Calculated properties

Calculations on orthorhombic Si2GeO6 [C222, No. 21] (-0.8% uniaxial strain along [100]) with HSE06@PBE yield a theoretical bandgap energy of 6.40 eV.
Calculations on trigonal ordered In0.5Al0.5P0.5As0.5 [P3m1, No. 156] (-0.5% biaxial strain in the (0001) plane) with DFT-PBEsol yield an E_strain of 0.583 meV/atom and a mean in-plane normal stress in the tension-positive convention of -0.759 GPa.
Calculations on tetragonal WIrO6 (tungsten iridium oxide) [P4/mmm, No. 123] (+0.5% biaxial strain in the (100) plane) with DFT-PBE yield a V/N of 13.7 Å^3/atom.
With DFT-PBEsol, we obtain for SrPbCuO3 [Imm2] (at 5 GPa) a density of states N(E) averaged over approximately E_F ± 0.2 eV of 0.126 states/eV per atom.
Calculations on NaCl-type indium(II) telluride with DFT-PBE yield a length of lattice vector a of 6.287 Å, a calculated density of 6.480 g cm⁻³ and an average nearest-neighbor distance of 3.143 Å. As measured, it has a = 6.177 Å (298 K). As measured, InTe (I4/mcm) has a density of 6.29 g/cm³ (298 K).
With MACE-MPA-0 (machine-learned potential), we obtain for tetragonal HfNb2CN2 [I4mm, No. 107] a lowest Γ-point phonon frequency excluding acoustic modes (imaginary reported as negative) of 89.42 cm^-1.
With DFT-HSE06, we obtain for gallium mononitride (on the lattice of AlN) a theoretical bandgap energy of 3.73 eV. Experimentally, unstrained GaN (2H, P63mc) has a band gap of 3.4 eV.
Calculations on rhombohedral La2ScAlO6 (lanthanum scandium aluminum oxide) [R-3, No. 148] with DFT-PBEsol yield a V/N of 11.9 Å^3/atom.
With PET-OMat-S+D3(BJ) (machine-learned potential), we obtain for triclinic H12CuSnN2O6 [P-1, No. 2] (+3% biaxial strain in the (100) plane, other dimensions held) an E_strain of 3.522 meV/atom and a mean in-plane normal stress in the tension-positive convention of 2.162 GPa.
Calculations on tetragonal PdCoSi4 (palladium cobalt silicide) [P4/mmm, No. 123] with SevenNet-l3i5 (machine-learned potential) (remark: doubtful: it relaxed to a cell whose proportions differ from the given one's by over 8%) yield a formation energy of -0.39 eV atom⁻¹.
Calculations on hexagonal Co6TiSiGe5 [P6mm, No. 183] (+0.75% uniaxial strain along [0001]) with DFT-PBEsol yield a density of states N(E) averaged over approximately E_F ± 0.4 eV of 0.764 states/eV per atom, a spin polarisation in the vicinity of the Fermi level of -0.70 %, a maximum spin magnetic moment on a single atom of 0.211 μB, an E_strain of 0.725 meV/atom and a uniaxial stress (tension positive) of 2.694 GPa.
With PET-OMat-S (machine-learned potential), we obtain for orthorhombic Ru-Ir-Co compound RuIrCo [Imm2, No. 44] (-0.8% uniaxial strain along [001]) an E_strain of 1.074 meV/atom and a uniaxial stress (tension positive) of -3.485 GPa.
With DFT-PBE, we obtain for orthorhombic elemental tin [Immm, No. 71] (at 1 GPa) a calculated density of 7.195 g cm⁻³, an average nearest-neighbor distance of 3.356 Å and a mean distance between the tin site and the 12 closest atoms of 3.384 Å. Experiment gives Sn (white tin, I41/amd) at ambient pressure a density of 7.29 g/cm³ (288 K).
Calculations on trigonal Ga-Al compound GaAl2 [P-3m1, No. 164] (-2.4% biaxial strain in the (0001) plane) with DFT-r2SCAN yield a density of states N(E) averaged over approximately E_F ± 0.2 eV of 0.365 states/eV per atom and an E_strain of 13.50 meV/atom.
Calculations on SnSi7 [P-43m] with DFT-PBE yield a V/N of 22.1 Å^3/atom.
Calculations on orthorhombic Sc2PtNi2Si2 (scandium platinum nickel silicide) [Pbam, No. 55] with DFT-PBE yield a V/N of 14.8 Å^3/atom.